GaAlNP (space group R3m) | LDA | cell volume per atom: 15.2 Å³ per atom
Bi₂O₃ (bismuth oxide) (space group R3̄c) | HSE06 | calculated minimum direct band gap: 3.617 eV [experimental value: Bi2O3 (β, tetragonal, P-421c): band gap = 2.58 eV]
Cr3Si-type Nb₃Rh, -0.5% uniaxial strain parallel to [110] | HSE06 (remark: without LO-TO splitting) | highest optical phonon frequency at Γ: 328 cm^-1
GaAl4N5 (space group Immm), +3% uniaxial strain along [010] | r2SCAN | a: 2.858 angstrom | lattice parameter b: 4.197 angstrom | c-axis length: 14.30 angstrom | D_calc: 4.797 g/cm^3 | mean nearest-neighbour (NN) spacing: 2.011 angstrom | smallest first-neighbour distance of gallium: 2.064 angstrom
inverse Heusler Fe₂NiSi | PBEsol+SOC | magnetization M: 1.16 μB/atom [experimental value: saturation moment per atom = 1.025 μB (inverse Heusler, Hg2CuTi type, SQUID magnetometry)]
ScSbSe₃ (space group P2₁/m) | PBEsol | hole effective mass (harmonic mean over directions): 0.426 m₀ | GH: 14.31 GPa | Hill-averaged Young's modulus: 36.53 GPa | Poisson's ratio from the Hill-averaged bulk and shear moduli: 0.276 | longitudinal sound speed in the polycrystalline material: 3.025 km s⁻¹
Hf4Si2CN (space group P-3m1) | HSE06 | DOS near EF (about ±0.2 eV): 0.292 states/eV per atom
Sc3In2Al2N7 (space group R-3m), -1% biaxial strain in the (0001) plane | PBEsol | cell volume per atom: 10.6 Å³ per atom
Sr₄SiGeO₈ (space group F222) | B3LYP | cell volume per atom: 16.0 Å³ per atom
PbSiGe₆ (space group I4̄) | HSE06 | cell volume per atom: 24.4 Å³ per atom
AlN (aluminum nitride) (space group F4̄3m), +3% uniaxial strain parallel to [001] | MEAM (force field) | E_strained − E_unstrained: 3.387 meV atom⁻¹ | σ (uniaxial, tension positive): 3.681 GPa
Ba2CuAu (space group P63/mmc) | vdW-DF3-opt1 | cell volume per atom: 35.9 Å³ per atom
MgInAlO₄ (magnesium indium aluminum oxide) (space group R3m), -1% uniaxial strain parallel to [0001] | TASK | calculated band gap Eg: 4.48 eV
GaAlBi2 (space group R3m) | r2SCAN | a: 4.500 angstrom | c-axis length: 22.02 angstrom | D_calc: 6.638 g/cm^3 | mean nearest-neighbour (NN) spacing: 2.752 angstrom
C7Si (space group R3m) | AM05 (remark: doubtful: it includes the strain energy of another functional's geometry) | formation energy from the elements: 0.35 eV per atom
intermetallic BaSrLi (space group I4mm) | r2SCAN+rVV10 | cell volume per atom: 47.3 Å³ per atom